PBEsol predicts that Y3Sc2Al3N8 (No. 8) has a V/N of 12.1 Å3/atom.
PBE gives rocksalt HfC (+2% biaxial strain in the (001) plane) a V/N of 13.1 Å3/atom.
MACE-MPA-0 (machine-learned potential) gives Bi2O2S (I4/mmm) a V/N of 17.9 Å3/atom.
PBE predicts that NbCu (No. 123) has a V/N of 15.1 Å3/atom.
PBE gives ordered CoNiGe0.5Si1.5 (No. 6) (-1.5% biaxial strain in the (001) plane) a V/N of 12.2 Å3/atom.
PBE+D3(BJ) gives Ga2S2Se (P-3m1) (at 4 GPa) a V/N of 20.9 Å3/atom.
PBE+U gives Ba3VCr2O9 (P63/mmc) a V/N of 13.1 Å3/atom.
PET-OMat-S (machine-learned potential) predicts that TiCrP (No. 189) has a V/N of 12.8 Å3/atom. Experimentally, it has a volume of 12.96 Å³/atom (diffraction).
PBEsol gives Ag2MnGeTe4 (No. 121) (remark: not the ground state) a V/N of 24.5 Å3/atom.
PBE gives Cr3Fe3Sn2 (No. 187) a V/N of 14.2 Å3/atom.
r2SCAN gives YLuTa2O8 (No. 5) (+2.4% biaxial strain in the (001) plane) a V/N of 12.4 Å3/atom.
PET-MAD-S 1.6 (machine-learned potential) predicts that YF3 (No. 221) has a V/N of 20.5 Å3/atom. Experimentally, YF3 (Pnma) has a volume of 11.95 Å³/atom (diffraction).
PBE predicts that ZnSiTe3 (No. 161) has a V/N of 27.0 Å3/atom.
vdW-DF-C09 gives Mg10GaBi (C2) a V/N of 22.7 Å3/atom.
SevenNet-l3i5 (machine-learned potential) predicts that HfWO5 (I4mm) has a V/N of 19.8 Å3/atom.
PET-OMAD-S (machine-learned potential) predicts that CuInTe2 (No. 12) has a V/N of 23.9 Å3/atom. As measured, CuInTe2 (I-42d) has a volume of 29.33 Å³/atom (diffraction).
PET-MAD-S 1.6 (machine-learned potential) gives Ga2B3N3Sb2 (No. 8) a V/N of 13.7 Å3/atom.
rev-vdW-DF2 gives InB2N3 (No. 193) a V/N of 12.2 Å3/atom.
PBE predicts that MgGa2S2Se2 (No. 5) has a V/N of 24.7 Å3/atom.
PBEsol gives ordered Hg0.2Zn0.8S0.8Se0.2 (No. 160) a V/N of 21.0 Å3/atom.
PBE gives wurtzite CdS (No. 186) a V/N of 26.1 Å3/atom. Measurements on it find a volume of 25.12 Å³/atom (diffraction).
PBE+D3(BJ) gives AuScO2 (P3m1) a V/N of 15.3 Å3/atom.
rigid-ion Morse (force field) gives Ba2TiSnO6 (No. 225) a V/N of 13.4 Å3/atom.
SevenNet-0 (machine-learned potential) predicts that ordered Mg0.75Zn0.25O (No. 221) (at 20 GPa) has a V/N of 8.8 Å3/atom.